Calculated properties

With r²SCAN, we obtain for Ti6IrCu intermetallic in I4/mmm an Ir-site V_zz of -15.9 ×10²¹ V/m², an electric field gradient asymmetry η at the iridium nucleus of 0.00, an absolute value of eQV_zz/h at the iridium nucleus of 315 MHz and a position of the highest-frequency peak in the iridium NQR spectrum of 157 MHz.
Calculations on Rb3Sr(PO4)2 in C2/m with r²SCAN shifted to the HSE06 gap yield a 589 nm refractive index of 1.07.
With r²SCAN, we obtain for CaAu2In4 in Cmmm an Au-site V_zz of -22.3 ×10²¹ V/m² and an electric field gradient asymmetry η at the gold nucleus of 0.25.
Calculations on Zr5Ga intermetallic in P4/mmm with r²SCAN yield a number of interstitial electrons per formula unit of 0.05.
Calculations on MnPt6Sn intermetallic in P4/mmm with r²SCAN+SOC yield a m_orb(Mn) for M ∥ c of 0.028 μ_B, a m_orb(Sn) for M ∥ c of -0.003 μ_B, an orbital magnetic moment of manganese with spins along the a axis of 0.029 μ_B and an orbital magnetic moment of tin with spins along the a axis of -0.002 μ_B.
Calculations on RbPtIrO6 (rubidium platinum iridium oxide) in P312 with r²SCAN yield an absolute value of eQV_zz/h at the iridium nucleus of 856 MHz and a position of the highest-frequency peak in the iridium NQR spectrum of 428 MHz.
With r²SCAN+SOC, we obtain for Pd12Pt3In in P4/mmm a magnetic anisotropy energy density of -1.02 MJ/m³ and a magnetocrystalline energy of -0.15 meV per magnetic atom.
With G0W0@PBE, we obtain for zircon-type dysprosium orthovanadate (on the r2SCAN structure) (remark: 4f levels left out) a computed E_g^dir of 4.93 eV. Experimentally, DyVO4 (I41/amd) has an optical gap of 3.72 eV (roughly, at an unstated temperature, by diffuse reflectance, on a polycrystal).